First-principles data

## Fe3Pd8 (C2/m)
r²SCAN results
crystallographic density Dx: 10.73 g/cm^3
energy above the convex hull of competing phases: 7 meV per atom
atomisation energy per atom: 4.41 eV atom⁻¹
DOS at the Fermi level: 0.49 per eV per atom

## ordered Ga₀.₂₅Al₁.₇₅O₃ (R3̄)
r²SCAN results
enthalpy of formation: -3.1 eV atom⁻¹

## perovskite TlCrO₃
r²SCAN results
maximum on-site magnetic moment: 2.37 μB
magnetisation μ0M: 0.00 T
energetic preference for ferromagnetism over the lowest-lying alternative ordering: -30 meV per magnetic atom
lab value: ordered moment = 2.46 μB (for Cr, at 1.5 K, by neutron diffraction, on a polycrystal)

## CuCdAlTe₃ (Cm)
r2SCAN+rVV10 results
net magnetic moment μ: 0.0 μB per atom

## MnPt₂ (I4₁/amd)
r²SCAN results
maximum on-site magnetic moment: 4.06 μB
magnetisation μ0M: 0.00 T
abs(P(EF)): 0.00 %
energetic preference for ferromagnetism over the lowest-lying alternative ordering: -94 meV per magnetic atom

## Zr₄CuGa (I422)
r²SCAN results
crystallographic density Dx: 7.03 g/cm^3
energy above the convex hull of competing phases: 18 meV per atom
atomisation energy per atom: 5.23 eV atom⁻¹
DOS at the Fermi level: 0.86 per eV per atom

## TmMgGa (P6̄2m)
HSE06 results
K_HSE06: 65 GPa
shear modulus calculated with the HSE06 hybrid functional: 57 GPa
E (HSE06): 133 GPa

## PbSnS2 (Pmc21)
r2SCAN+rVV10 results
crystallographic density Dx: 6.42 g/cm^3
energy above the convex hull of competing phases: -2 meV per atom
atomisation energy per atom: 3.78 eV atom⁻¹
lab value: PbSnS2 (teallite, Pnma): density = 6.36 g/cm³ (measured on mineral)

## Cu2ZnGeTe4 (I-42m)
r2SCAN+rVV10 results
enthalpy of formation: -0.2 eV atom⁻¹

## BaGdCl₅ (C2/c)
r2SCAN+rVV10 results
shear modulus G: 18 GPa
tensile modulus: 49 GPa

## SiH (P3̄m1)
diffusion Monte Carlo on cohesion (with LDA's fixed nodes, against r2SCAN+rVV10) results
change in cohesive energy on going from DFT to diffusion QMC: -0.05 eV atom⁻¹

## Fe2ZrO5 (Cmcm)
r2SCAN+U results
calculated lowest direct bandgap: 2.67 eV